Simulation summary

| Formula | Symmetry | System | Method | Remark | Result | observed |
|---|---|---|---|---|---|---|
| Ru5Rh | P-6m2 | - | r2SCAN | - | lattice constant a 2.703 Å; lattice constant c 12.83 Å | - |
| PtTe | R-3m | Ge substituting for Te, 1 in 14 | MACE-MPA-0 (machine-learned potential) | doubtful: it includes the strain energy of another functional's geometry | substitution energy 0.33 eV | - |
| BeSiP2 | I-42d | - | HSE06 | - | volume 16.6 Å³ per atom | - |
| CoOsF6 | R-3 | (11-20) surface, t_film = 10.4 Å | HISS | - | largest spin moment on one atom 2.721 μB | - |
| Sr2YS3 | P-3m1 | - | r2SCAN | - | lattice constant a 4.103 Å; lattice constant c 10.26 Å; density 4.002 g/cm³; mean distance to the nearest neighbour 2.889 Å; shortest distance between two atoms 2.820 Å | - |
| MoCu4 | I4/mmm | (110) surface, t_film = 3.6 Å | HSE06 | - | computed band gap 0.00 eV | - |
| K2UO4 | I4/mmm | (001) surface, t_film = 19.8 Å | r2SCAN | - | electron affinity 1.99 eV | - |
| MgBi4O8 | P-1 | substitutional F on the O site (next to 3 Bi), 6.25% F-doped | LDA | doubtful | net spin moment of the cell 0.466 μB; largest spin moment on one atom 0.056 μB | - |
| Cs4CrTe4 | I-42m | (110) surface, 10.6 Å film | r2SCAN | - | electron affinity 3.03 eV | - |
| Sr2NbN3 | C2/c | - | rev-vdW-DF2 | doubtful: it includes the strain energy of another functional's geometry | formation energy -1.19 eV per atom | - |
| Zr2AlSi2 | C2/c | (010) surface, t_film = 10.4 Å | r2SCAN | - | surface energy 1.70 J/m² | - |
| Nb2GaC | R-3m | (11-20) surface, t_film = 7.8 Å | PBEsol | - | computed band gap 0.00 eV | - |
| Cs2ZnS2 | Ibam | neutral O in an interstitial position, 30-atom supercell, referenced to the pure elements | MACE-MPA-0+D3(BJ) (machine-learned potential) | - | formation energy -1.26 eV | - |
| Ru4Ir | P-6m2 | substitutional Co on the Ru site (site 4 of 5), 4.17% Co-doped | PBEsol | - | density of states within about 0.4 eV of the Fermi level 0.845 states/eV per atom | - |
| Ag5Te2Se | C2/c | (110) surface, t_film = 8.7 Å | HSE06 | doubtful: it includes the strain energy of another functional's geometry | surface energy 0.07 J/m² | - |
| MgGa2SiN4 | I-42m | - | PET-OMAD-S (machine-learned potential) | - | volume 11.0 Å³ per atom | - |
| Ga2AlN3 | P31m | In substituting for Ga (site 1 of 2), 1 in 12 | HSE06 | - | computed widest gap near the Fermi level 3.637 eV; computed gap between filled and empty levels 3.637 eV | Ga2AlN3 (alloy, P63mc): band gap 4.09 eV (film, photoluminescence peak) |
| Cd4SiGe3P4As4 | P1 | - | HSE06 | - | mean distance from Ge to its 4 nearest neighbours 2.386 Å | - |
| CmCl3 | P63/m | (0001) surface, 4.1 Å film | PBEsol+U | - | largest spin moment on one atom 6.694 μB | - |
| TaNi2Al | Fm-3m | (110) surface, 10.5 Å film | HSEsol+SOC | - | work function 4.54 eV | - |
| Sr3Sc4O9 | R3 | substitutional Sn on the Sc site (site 2 of 4), 1 of 8 replaced | r2SCAN | - | lattice constant a 5.706 Å; lattice constant c 23.76 Å; mean distance from the doped site to its 6 nearest neighbours 2.293 Å; change in volume per atom 1.895 % | - |
| La3Bi2Te | P-3m1 | neutral missing Te atom, supercell of 24 atoms | r2SCAN | - | density of states within about 0.4 eV of the Fermi level 0.491 states/eV per atom | - |
| Rh6CuAl5 | Cmmm | (010) surface, 12.6 Å film | r2SCAN | - | surface energy 2.28 J/m² | - |
| Na4La2TcReN8 | C2 | - | rVV10 | doubtful | hole mass (harmonic mean over directions) 2.183 m_e | - |